DFT results

Compound, Space group, Case, Functional, Remark, Result, observed
rock-salt LaTe, "Fm3̄m, cubic", -, DFT (PBEsol), -, lattice constant a 6.390 Å; density 6.785 g/cm³; mean distance to the nearest neighbour 3.195 Å; mean distance from Te to its 6 nearest neighbours 3.195 Å, "a = 6.409 Å (diffraction), density 6.68 g/cm³ (cubic, theoretical density)"
L12 Al₃Sc, -, +0.8% biaxial strain in the (111) plane, PET-OMat-S (machine-learned potential), -, volume 17 Å³ per atom, -
CdAg, "Pm3̄m, cubic", -1.2% uniaxial strain along [111], r2SCAN meta-GGA, -, lattice constant a 3.339 Å; density 9.829 g/cm³; mean distance to the nearest neighbour 2.861 Å; shortest distance from Ag to its first shell of neighbours 2.861 Å; longest distance from Ag to its first shell of neighbours 2.902 Å; mean transverse strain 0.367 %, "unstrained CdAg (CsCl type (B2), Pm-3m): a = 3.34 Å"
Na₃KBr₄, "Pm3̄m, cubic", -, DFT (PBEsol), -, bulk modulus 19 GPa, -
1T-SnSSe, -, -, PBE+D3(BJ), -, shear modulus (Hill average) 21.49 GPa; Young's modulus (Hill average) 53.66 GPa; elastic constant C11 113.8 GPa; elastic constant C12 31.00 GPa; elastic constant C13 16.18 GPa, -
NaRbBr₂, "P4/mmm, tetragonal", -, DFT-LDA, -, volume 32 Å³ per atom, -
ZnAl₃Rh₄, "Im3̄m, cubic", -, WC, -, density of states within about 0.4 eV of the Fermi level 0.190 states/eV per atom, -
TaTiNbN3, I4mm, -, r2SCAN meta-GGA, -, "resistivity times mean free path, ρλ (along c) 7.885 10⁻¹⁶ Ω m²", -
Ca₂N, "R3̄m, rhombohedral", -, DFT (PBEsol), -, "density of states within about 0.2 eV of the Fermi level 0.296 states/eV per atom; mean Fermi velocity 4.640 10⁵ m/s; Drude plasma energy (mean over directions) 2.689 eV; Drude plasma energy (in the basal plane) 3.224 eV; Drude plasma energy (along c) 0.952 eV; resistivity times mean free path, ρλ (mean over directions) 31.54 10⁻¹⁶ Ω m²", plasma energy 2.78 eV (Drude-Lorentz fit to reflectivity)
CoCuAl2, Fm-3m, -, DFT-LDA, without LO-TO splitting, top optical phonon 339 cm⁻¹, -
Rb₂Te, "Fm3̄m, cubic", on the lattice of Rb2Se, r2SCAN meta-GGA, -, calculated band gap 2.6 eV, unstrained Rb2Te (phase not stated): band gap 3.3 eV
GaAl₂N₃, "Immm, orthorhombic", -, PBEsol on HSE06 bands + SOC, -, electron mobility at 300 K (mean over directions) 497.7 cm²/(V s); hole mobility at 300 K (mean over directions) 126.4 cm²/(V s), -
WGeSi, "P4/nmm, tetragonal", -, PET-OMat-S (machine-learned potential), -, lowest optical phonon at the zone centre (negative if imaginary) 115.9 cm⁻¹, -
MoRu₃, "Pm3̄m, cubic", -, DFT (PBEsol), -, volume 14 Å³ per atom, -
fcc Al, -, -2% uniaxial strain along [001], r2SCAN meta-GGA, doubtful, energy relative to the unstrained cell 2.778 meV/atom, -
Al₂Cu, "P3̄m1, trigonal", -, DFT (PBEsol), -, volume 14 Å³ per atom, Al2Cu (I4/mcm): volume 14.96 Å³/atom (diffraction)